{"formula": "Tl2Ca2Te3", "sg": "R-3m", "xc": "r2SCAN meta-GGA", "bulk modulus [GPa]": 24}
{"formula": "AlB₄Ti", "sg": "P6/mmm, No. 191", "xc": "r2SCAN meta-GGA", "formation energy [eV/atom]": -0.52}
{"formula": "ordered Hf₀.₇₅Ti₀.₂₅O₂", "sg": "P1̄, No. 2", "case": "interstitial copper", "xc": "the study of a defect (r2SCAN, against HSE06's band edges)", "defect's formation energy in mid-gap, under the growth that favours it [eV]": 1.73, "mid-gap cost of interstitial Cu from its element [eV]": 1.73}
{"formula": "As₃Be₄Ga₄SbTe₄", "sg": "P222₁, No. 17", "xc": "r2SCAN+rVV10", "density [g/cm³]": 5.24, "energy above competing phases [meV/atom]": 33, "cohesive energy [eV/atom]": 3.48}
{"formula": "Ba2CuTaNb2O10", "sg": "P4/mmm", "case": "(001) surface, slab: large", "xc": "the study of adsorption in HSE06 (starting from r2SCAN's structures)", "adsorption energy of H2O by HSE06 [eV]": -0.79, "adsorption energy of NH3 by HSE06 [eV]": -1.21, "adsorption energy of H2O less that of NH3 by HSE06 [eV]": 0.41}
{"formula": "AuCa₈Gd₁₅O₃₂", "sg": "C2/m, No. 12", "xc": "r2SCAN meta-GGA", "volume [Å³/atom]": 16.2}
{"formula": "fcc ruthenium monohydride", "xc": "r2SCAN meta-GGA", "net magnetic moment [μB/atom]": 0.00}
{"formula": "Tl2SrCdF6", "sg": "Pmma", "xc": "HSE06 hybrid DFT", "calculated band gap [eV]": 4.08}
{"formula": "ZrNi4As2", "sg": "P42/mnm", "xc": "r2SCAN meta-GGA", "remark": "the magnetic order is undecided", "net magnetic moment [μB/atom]": 0.08}
{"formula": "La₄O₁₉Pt₆", "sg": "P3̄m1, No. 164", "xc": "r2SCAN meta-GGA", "bulk modulus [GPa]": 132}
{"formula": "Cr₃O₁₆Sb₅", "sg": "Cc, No. 9", "xc": "r2SCAN+U", "formation energy [eV/atom]": -1.88}
{"formula": "Al₂As₄Li₂Si", "sg": "Pnma, No. 62", "xc": "r2SCAN meta-GGA", "bulk modulus [GPa]": 59}
{"formula": "MoTe2", "sg": "P21/m", "xc": "r2SCAN+D4", "formation energy [eV/atom]": -0.30, "measured": "formation enthalpy -84 kJ/mol, or -0.2902 eV/atom (powder, 298.15 K, quoted from O'Hare and Hope)"}
{"formula": "Al₂La₄MgO₁₀", "sg": "I4/mmm, No. 139", "case": "non-spin-polarized", "xc": "r2SCAN meta-GGA", "volume [Å³/atom]": 12.1}
{"formula": "Ag₃S₄V", "sg": "Pmn2₁, No. 31", "xc": "HSE06 hybrid DFT", "calculated band gap [eV]": 1.32}
{"formula": "(113)-oriented B₃FeReW₂ surface", "sg": "Cmcm, No. 63", "xc": "r2SCAN meta-GGA", "surface energy [J/m2]": 2.67}